Calculated properties

crystal	space group	system	expt.	functional	remark	result
Ta2W3CN4	P-6m2, No. 187	(11-20) in-plane biaxial strain of +2%, no out-of-plane cell relaxation	-	r2SCAN	doubtful	energy relative to the unstrained cell 22.84 meV/atom
Ga2Al2GeO8	C2/m, No. 12	+1% uniaxial deformation along [010]	-	HSE06@PBE	-	calculated band gap 4.81 eV
InGa3As2Sb2	P3m1	+2.4% biaxial strain in the (0001) plane	-	PBE	without LO-TO splitting	highest zone-center phonon 229 cm-1
SnMgO2	-	sheet, +1.5% uniaxial strain along a shortest lattice vector	-	HSEsol	doubtful	ionization potential 4.39 eV
MoSeTe	P-6m2, No. 187	[11-20], [1-100] shear strain component = +3.6%	-	rev-vdW-DF2	-	energy relative to the unstrained cell 5.275 meV/atom; shear stress 2.031 GPa
BiFeO2S	P4mm	+1.5% uniaxial strain along [110]	-	PBE	-	volume 16.6 Å³/atom
ordered Cd0.5Hg0.5Br2	-	2D form, uniaxial strain ε_yy = +3.2%, y in-plane and ⊥ shortest lattice vector	-	PBE	-	transverse strain in the plane -1.313 %
V4GeS8	F-43m	-	-	RPBE	-	magnetic moment 0.30 μB/atom
B4 ZnO	-	+0.8% uniaxial deformation along [1-100]	ZnO (P63mc): highest zone-centre phonon = 552 cm⁻¹ (the silent B1 mode, at 10 K, by inelastic neutron scattering, on a single crystal)	r²SCAN+D3(BJ)-ATM	without LO-TO splitting	highest zone-center phonon 548 cm-1
MgSnH3	Cmcm, No. 63	at p = 4 GPa	-	PBEsol	-	lattice constant a 3.777 Å; lattice constant b 12.29 Å; lattice constant c 4.752 Å; density 4.398 g/cm³; mean distance to the nearest neighbour 1.986 Å; shortest distance from Sn to its first shell of neighbours 2.179 Å
Pb2TiSnO6	P4/mmm, No. 123	-	-	MACE-MPA-0 (machine-learned potential)	without LO-TO splitting	highest zone-center phonon 704 cm-1
HfTiZr2O8	I-42m, No. 121	-	-	PET-OMAD-S+D3(BJ) (machine-learned potential)	-	volume 10.6 Å³/atom